Simulation summary

- Ti3Hf2C2N3 [I4/mmm]: LDA volume 10.4 Å³/atom
- Ru₂GeSi [Pmc2₁]: PBE (remark: doubtful: it includes the strain energy of another functional's geometry) formation energy -0.34 eV/atom
- Ga₃Al₃As₂Sb₄ [Cm], -2.4% (100) biaxial strain: PBEsol energy relative to the unstrained cell 12.50 meV/atom, mean in-plane stress, positive in tension -3.100 GPa
- gold, +1.6% biaxial strain parallel to (001), zero out-of-plane strain: PBEsol density of states within about 0.2 eV of the Fermi level 0.290 states/eV per atom, mean Fermi velocity 13.20 10⁵ m/s, energy relative to the unstrained cell 8.698 meV/atom, mean in-plane stress, positive in tension 4.987 GPa
- BP [P-6m2]: rev-vdW-DF2 (remark: doubtful: the k-points may have missed a band edge, or a crossing of bands) hole mass (harmonic mean over directions) 0.368 m_e
- Pb4S3Se [R-3m], -1.6% uniaxial strain along [0001]: LDA computed band gap 0.00 eV
- orthorhombic zinc germanium nitride [Pna2₁]: PET-OMat-S (machine-learned potential) volume 11.7 Å³/atom [measured: volume 11.40 Å³/atom (diffraction)]
- Sb₂S₂Te [I4/mmm]: PET-MAD-S 1.6 (machine-learned potential) (remark: without LO-TO splitting) highest zone-center phonon 291 cm-1
- Ba2PbSnO6 [P4/mmm]: PBE (remark: doubtful: it includes the strain energy of another functional's geometry) formation energy -1.92 eV/atom
- TiAl2 [Cmmm], -1% uniaxial strain along [010]: EAM (force field) volume 16.6 Å³/atom [measured: unstrained TiAl2 (Cmmm): volume 16.09 Å³/atom (diffraction)]
- Cs₂CuAsBr₆ [P4/mmm]: PBEsol lattice constant a 5.248 Å, lattice constant c 10.72 Å, density 4.970 g/cm³, mean distance to the nearest neighbour 2.830 Å
- Sc₂InGaN₄ [Pmmm]: r²SCAN volume 11.3 Å³/atom
- TaNbO2S2 [Cm], +1.6% biaxial strain in the (100) plane: PBE+D3(BJ) density of states within about 0.2 eV of the Fermi level 0.430 states/eV per atom, energy relative to the unstrained cell 8.813 meV/atom, mean in-plane stress, positive in tension 5.602 GPa
- titanium nitride: PBEsol density of states within about 0.2 eV of the Fermi level 0.404 states/eV per atom, mean Fermi velocity 7.330 10⁵ m/s, shear modulus (Hill average) 200.5 GPa, Young's modulus (Hill average) 492.9 GPa, elastic constant C11 646.2 GPa, elastic constant C12 132.0 GPa [measured: shear modulus 210 GPa (polycrystal, 298 K), Young's modulus 350 GPa, C11 625 GPa (cubic), C12 171 GPa (cubic)]
- orthorhombic tridymite (silica) [C222₁], -0.75% [100] uniaxial strain: PBEsol+D3 energy relative to the unstrained cell 0.142 meV/atom, uniaxial stress, positive in tension -0.441 GPa
- Ca₃Ga₂O₅Cl₂ [I4/mmm]: PBE+D3(BJ) (remark: without LO-TO splitting) highest zone-center phonon 773 cm-1